We ran DFT (PBEsol) on GeSiO4 [I41md] and found that its mean atomic volume is 8.8 Å3/atom.
When monoclinic Hf3ZrTi2N6 [Pm] (under biaxial strain of +1.5% in the (001) plane, other dimensions fixed) is calculated with RPBE, the D(E) averaged from about 0.4 eV below to about 0.4 eV above EF is 0.381 states/eV per atom.
We ran HSE06@PBE on In2GeSiO7 [Cm] and found that its calculated band gap is 4.24 eV.
When trigonal GeTaCSn [P3m1] is calculated with DFT (PBEsol), the D(E) averaged from about 0.2 eV below to about 0.2 eV above EF is 0.501 states/eV per atom and the average vF is 4.466 10⁵ m/s.
When tetragonal TlPbClI2 [P4/mmm] is calculated with DFT (PBEsol), the lattice parameter a is 6.233 Å, the c-axis lattice parameter is 5.461 Å, the density ρ is 5.486 g/cm3, the nearest-neighbor distance averaged over all atoms is 3.167 Å, the d_min(Pb–first shell) is 2.730 Å and the longest Pb–neighbour distance in the first coordination sphere is 2.730 Å.
When hexagonal Ti6AlSiC4 [P-6m2] is calculated with PW91 (remark: doubtful: it includes the strain energy of another functional's geometry), the E_f is -0.89 eV atom⁻¹.
When monoclinic Ag2CuIn3Sn2 [Pm] (sheared by +1.5% between the [010] and [100] axes) is calculated with DFT (PBE), the D(E) averaged from about 0.2 eV below to about 0.2 eV above EF is 0.377 states/eV per atom, the total energy per atom referenced to zero strain is 0.065 meV per atom and the shear component of the stress tensor is 0.086 GPa.
We ran HSE06@PBE on rhombohedral ordered AlP0.5As0.5 [R3m] (at 8 gigapascals) and found that its calculated band gap is 1.93 eV.
We ran PBE+D3 on trigonal Al4As3Bi [P3m1] and found that its E_f is -0.29 eV atom⁻¹.
When tetragonal ordered Sc0.6In0.4N [I4/mmm] is calculated with DFT (PBEsol), the mean atomic volume is 11.7 Å3/atom.
We ran DFT (PBEsol) on orthorhombic Cu2NiSn [Pmmn] (+4.5% (001) biaxial strain) and found that its εzz (z normal to the (001) plane) is -4.902 %.
When tetragonal K2CoNiF6 [P4/mmm] is calculated with MACE-MPA-0 (machine-learned potential), the Hill shear modulus is 33.93 GPa, the Young's modulus (Voigt–Reuss–Hill average) is 85.88 GPa, the elastic constant C11 is 108.1 GPa, the elastic constant C12 is 37.99 GPa, the elastic constant C13 is 37.53 GPa and the elastic constant C33 is 107.5 GPa.
We ran DFT (PBE) on orthorhombic Tm3Mn4Ge4 [Immm] and found that its lattice parameter a is 4.032 Å, its lattice parameter b is 7.100 Å and its c-axis lattice parameter is 13.48 Å.
We ran PET-MAD-S 1.6 (machine-learned potential) on monoclinic GeSiN2O [Cm] (-2.4% (001) biaxial strain) and found that its mean atomic volume is 12.4 Å3/atom.
When rutile GeO2 [P42/mnm] (+2.25% biaxial strain in the (110) plane, other dimensions held) is calculated with HSE06@PBE, the calculated lowest direct bandgap is 2.302 eV. Experimentally, unstrained GeO2 (rutile, P42/mnm) has an optical gap of 5.35 eV (direct-allowed transition).
We ran HSE06 hybrid DFT on WSSe [P3m1] (on the lattice of GeSSe) and found that its calculated band gap is 0.00 eV. Measurements on WSSe (R3m) find an optical gap of 1.77 eV (film, 1 layer, 295 K, micro-photoluminescence peak).